Calculated properties

Ta₃V₂Pd (No. 65) by r²SCAN => D_calc 13.06 g/cm³, average nearest-neighbor distance 2.666 Å, lattice constant a 4.608 Å, lattice parameter b 13.04 Å, c 3.179 Å, average distance d_avg from V to the 8 nearest atoms 2.727 Å
W3S5Te (Cm) by r²SCAN+D3(BJ) => D_calc 7.967 g/cm³, average nearest-neighbor distance 2.435 Å, lattice constant a 13.07 Å, lattice parameter b 3.231 Å, c 9.939 Å, conventional unit cell angle β 123.5 deg
Bi₂YInO₆ (No. 7) by r²SCAN => D_calc 8.062 g/cm³, average nearest-neighbor distance 2.190 Å, lattice constant a 5.702 Å, lattice parameter b 6.088 Å, c 10.17 Å, conventional unit cell angle β 123.1 deg
MnPdCo₆ (No. 187) by r²SCAN => D_calc 9.075 g/cm³, average nearest-neighbor distance 2.493 Å, lattice constant a 5.089 Å, c 4.200 Å, average distance d_avg from Co to the 12 nearest atoms 2.550 Å
RuCo4In2Ga (I4mm) by GGA-PBEsol => D_calc 9.985 g/cm³, average nearest-neighbor distance 2.550 Å, lattice constant a 4.149 Å, c 24.58 Å, average distance d_avg from Ga to the 12 nearest atoms 2.687 Å, average distance d_avg from In to the 12 nearest atoms 2.729 Å
ordered Ba₀.₅Sr₀.₅PbO₂ (No. 65) by HSE => D_calc 7.976 g/cm³, average nearest-neighbor distance 2.598 Å, lattice constant a 7.486 Å, lattice parameter b 10.49 Å, c 3.731 Å, average distance d_avg from Ba to the 6 nearest atoms 2.694 Å
AgAuSnS₂Te (No. 9) by GGA-PBEsol => D_calc 6.591 g/cm³, average nearest-neighbor distance 2.446 Å, lattice constant a 12.40 Å, lattice parameter b 7.191 Å, c 6.951 Å, conventional unit cell angle β 90.64 deg
MnRe₃Au₄Ga₈ (No. 42) by GGA-PBEsol => D_calc 12.95 g/cm³, average nearest-neighbor distance 2.577 Å, lattice constant a 5.630 Å, lattice parameter b 13.15 Å, c 13.57 Å, average distance d_avg from Mn to the 12 nearest atoms 2.728 Å
InCuSnS₃ (No. 40) by r²SCAN => D_calc 5.208 g/cm³, average nearest-neighbor distance 2.399 Å, lattice constant a 10.41 Å, lattice parameter b 12.27 Å, c 3.925 Å, average distance d_avg from In to the 6 nearest atoms 2.679 Å
TaTiNb2Zn12 (I4/mmm) by r²SCAN => D_calc 8.441 g/cm³, average nearest-neighbor distance 2.745 Å, lattice constant a 5.508 Å, c 15.55 Å, average distance d_avg from Ta to the 12 nearest atoms 2.749 Å, average distance d_avg from Ti to the 12 nearest atoms 2.748 Å
ScTiCo₄Ga₆ (No. 38) by r²SCAN => D_calc 7.303 g/cm³, average nearest-neighbor distance 2.418 Å, lattice constant a 5.185 Å, lattice parameter b 8.430 Å, c 7.770 Å, average distance d_avg from Sc to the 15 nearest atoms 2.965 Å
Cs₂YbBr₃Cl (No. 71) by r²SCAN => D_calc 4.370 g/cm³, average nearest-neighbor distance 3.017 Å, lattice constant a 5.333 Å, lattice parameter b 5.611 Å, c 18.13 Å, mean nearest-neighbour distance of Cl 2.667 Å
ordered K₀.₅Na₀.₅Ta₀.₅Nb₀.₅S₃ (No. 1) by GGA-PBEsol => D_calc 3.965 g/cm³, average nearest-neighbor distance 2.467 Å, lattice constant a 5.698 Å, lattice parameter b 6.231 Å, c 6.232 Å, average distance d_avg from Nb to the 5 nearest atoms 2.369 Å
Sr₃MgCd₃La (No. 139) by r²SCAN => D_calc 4.835 g/cm³, average nearest-neighbor distance 3.448 Å, lattice constant a 5.711 Å, c 32.15 Å, average distance d_avg from Mg to the 8 nearest atoms 3.498 Å, average distance d_avg from Cd to the 8 nearest atoms 3.491 Å
Cu₄MnTe₃Se (No. 8) by r²SCAN => D_calc 6.364 g/cm³, average nearest-neighbor distance 2.477 Å, lattice constant a 8.180 Å, lattice parameter b 8.298 Å, c 7.142 Å, conventional unit cell angle β 123.9 deg
ordered Mg₀.₂₅Cd₀.₂₅Hg₀.₅Se (No. 2) by GGA-PBEsol => D_calc 7.019 g/cm³, average nearest-neighbor distance 2.533 Å, lattice constant a 4.406 Å, lattice parameter b 7.038 Å, c 13.28 Å, average distance d_avg from Mg to the 4 nearest atoms 2.617 Å
GdPdCd (No. 189) by GGA-PBEsol => D_calc 9.776 g/cm³, average nearest-neighbor distance 2.854 Å, lattice constant a 7.511 Å, c 3.922 Å, average distance d_avg from Cd to the 4 nearest atoms 2.793 Å [experiment: a = 7.582, c = 3.918 Å (X-ray diffraction)]
Pu2Zn3Pd (R-3m) by GGA-PBEsol (remark: not the ground state) => D_calc 12.27 g/cm³, average nearest-neighbor distance 2.801 Å, lattice constant a 5.284 Å, c 13.28 Å, average distance d_avg from Zn to the 6 nearest atoms 2.657 Å, average distance d_avg from Pd to the 6 nearest atoms 2.688 Å
ZrSe (No. 194) by r²SCAN => D_calc 7.072 g/cm³, average nearest-neighbor distance 2.755 Å, average distance d_avg from Zr to the 8 nearest atoms 2.947 Å
Pt2Te2Se3S5 (P1) by r²SCAN+rVV10 => D_calc 6.292 g/cm³, average nearest-neighbor distance 2.479 Å, lattice constant a 6.165 Å, lattice parameter b 7.409 Å, c 7.411 Å, average distance d_avg from Se to the 3 nearest atoms 2.647 Å
ordered Al₀.₆₂₅In₀.₃₇₅Se (No. 8) by r²SCAN+D3(BJ) => D_calc 4.350 g/cm³, average nearest-neighbor distance 2.461 Å, lattice constant a 34.03 Å, lattice parameter b 3.827 Å, c 6.641 Å, conventional unit cell angle β 101.2 deg
Ti8MnWCo2 (C2/m) by r²SCAN => D_calc 6.943 g/cm³, average nearest-neighbor distance 2.570 Å, lattice constant a 8.614 Å, lattice parameter b 8.637 Å, c 5.213 Å, conventional unit cell angle β 114.2 deg
MgZnCdSe2Te (Cmc21) by r²SCAN => D_calc 4.849 g/cm³, average nearest-neighbor distance 2.559 Å, lattice constant a 4.292 Å, lattice parameter b 22.15 Å, c 7.026 Å, average distance d_avg from Zn to the 4 nearest atoms 2.592 Å
Ba₂CaB₂Se₅S (No. 1) by HSE => D_calc 4.242 g/cm³, average nearest-neighbor distance 2.252 Å, lattice constant a 6.816 Å, lattice parameter b 6.867 Å, c 8.290 Å, mean nearest-neighbour distance of S 1.801 Å